Calculations on Al2Ni2CoTi [P3m1, #156] (under biaxial strain of +3% in the (0001) plane) with GGA-PBEsol yield a volume per atom of 12.6 A^3/atom.
Calculations on ordered Sn0.5Ge0.5O2 [I41md, #109] with rigid-ion Morse (force field) yield a volume per atom of 10.7 A^3/atom.
Calculations on Ba2TaIrO6 [P4/mmm] (+4.5% biaxial strain in the (001) plane) with r²SCAN yield a volume per atom of 14.6 A^3/atom.
With revPBE+D3(BJ), we obtain for Sr2BN2Br [R-3m, #166] a volume per atom of 21.4 A^3/atom.
Calculations on beta-SiC with SevenNet-l3i5+D3(BJ) (machine-learned potential) yield a volume per atom of 10.3 A^3/atom. When it is measured, the volume is 10.35 Å³/atom (diffraction).
With TPSS, we obtain for SnPtBa [P-6m2, #187] a volume per atom of 29.6 A^3/atom.
Calculations on Ni3CoFe4 [I4/mmm, #139] (+3% axial strain in the [001] direction) with GGA-PBEsol yield a volume per atom of 10.8 A^3/atom.
With GGA-PBE, we obtain for HgGeSbBi [R3m, #160] a volume per atom of 35.3 A^3/atom.
Calculations on 2H-WSSe with PBE+D3(BJ) yield a volume per atom of 18.6 A^3/atom.
With MACE-MPA-0 (machine-learned potential), we obtain for Pt2YSi2 [P4/nmm, #129] a volume per atom of 17.4 A^3/atom.
With LDA, we obtain for InGa3Al2N6 [P3m1] a volume per atom of 11.5 A^3/atom.
Calculations on orthorhombic PbCsBr3 (-1% axial strain in the [100] direction) with r²SCAN yield a volume per atom of 38.3 A^3/atom. In experiments on unstrained PbCsBr3 (Pnma), the volume is 39.83 Å³/atom (diffraction).
With GFN1-xTB (tight binding), we obtain for InN (-1.5% axial strain in the [0001] direction) a volume per atom of 17.3 A^3/atom. As measured, unstrained InN (P63mc) has a volume of 15.39 Å³/atom (diffraction).
Calculations on AlIn2As3 [Pm, #6] with GGA-PBEsol yield a volume per atom of 26.3 A^3/atom.
With PET-OMAD-S (machine-learned potential), we obtain for SnGaCu6 [Pmm2, #25] (under biaxial strain of -1.6% in the (001) plane) a volume per atom of 12.7 A^3/atom.
With SCAN, we obtain for ordered Al0.5Ga0.5P [P-4m2, #115] a volume per atom of 20.5 A^3/atom.
Calculations on SnIn3Cu4 [Pmm2, #25] with r²SCAN yield a volume per atom of 17.7 A^3/atom.
Calculations on SiO2 [P6322, #182] (under biaxial strain of +2.4% in the (10-10) plane) with Vashishta (force field) yield a volume per atom of 15.7 A^3/atom. In experiments on unstrained SiO2 (P3221), the volume is 12.58 Å³/atom (298 K, diffraction).
Calculations on Cr3Nb2Zr3N8 [Pm, #6] with MACE-MPA-0 (machine-learned potential) yield a volume per atom of 10.5 A^3/atom.
Calculations on Co2KSe2 [I4/mmm, #139] (external pressure of 1.5 GPa) with RPBE (remark: doubtful: it relaxed to a cell whose proportions differ from the given one's by over 8%) yield a volume per atom of 20.8 A^3/atom.
With rVV10, we obtain for PbGeSe3 [P3m1, #156] (under biaxial strain of -1.5% in the (0001) plane) a volume per atom of 25.9 A^3/atom.
Calculations on GaAs with GFN1-xTB (tight binding) yield a volume per atom of 24.1 A^3/atom. As measured, it has a volume of 22.59 Å³/atom (diffraction).
Calculations on Cd6S3Se2Te [P3m1, #156] (under biaxial strain of +1.5% in the (0001) plane) with SevenNet-l3i5 (machine-learned potential) yield a volume per atom of 29.5 A^3/atom.
With r2SCAN+D3(BJ), we obtain for TiZrHf2O8 [I-4, #82] (under biaxial strain of +1.2% in the (100) plane) a volume per atom of 11.0 A^3/atom.
Calculations on FeBi2ScO6 [R3, #146] (under biaxial strain of +2% in the (0001) plane) with GGA-PBEsol yield a volume per atom of 13.2 A^3/atom.
Calculations on TlAsF6 [R-3] with r²SCAN yield a volume per atom of 15.2 A^3/atom.
Calculations on Ti2PbBaO6 [Pmm2, #25] (under biaxial strain of -3% in the (100) plane) with r²SCAN (remark: doubtful: it relaxed to a cell whose proportions differ from the given one's by over 8%) yield a volume per atom of 12.4 A^3/atom.
With GGA-PBEsol, we obtain for Fe7Cr5Y [Imm2, #44] a volume per atom of 11.9 A^3/atom.
With PET-MAD-S 1.6 (machine-learned potential), we obtain for RuZrHf2N4 [Pmmm, #47] (under biaxial strain of -1.6% in the (001) plane) a volume per atom of 11.1 A^3/atom.
With GGA-PBEsol, we obtain for SnGeSi2O8 [Pmmm] (+1% biaxial strain in the (001) plane) a volume per atom of 9.5 A^3/atom.
With PET-MAD-S 1.6 (machine-learned potential), we obtain for Au2InSb3 [P3m1, #156] (external pressure of 1.5 GPa) a volume per atom of 30.0 A^3/atom.
With MACE-MPA-0 (machine-learned potential), we obtain for Ti4Co7Si6 [Im-3m] a volume per atom of 12.2 A^3/atom.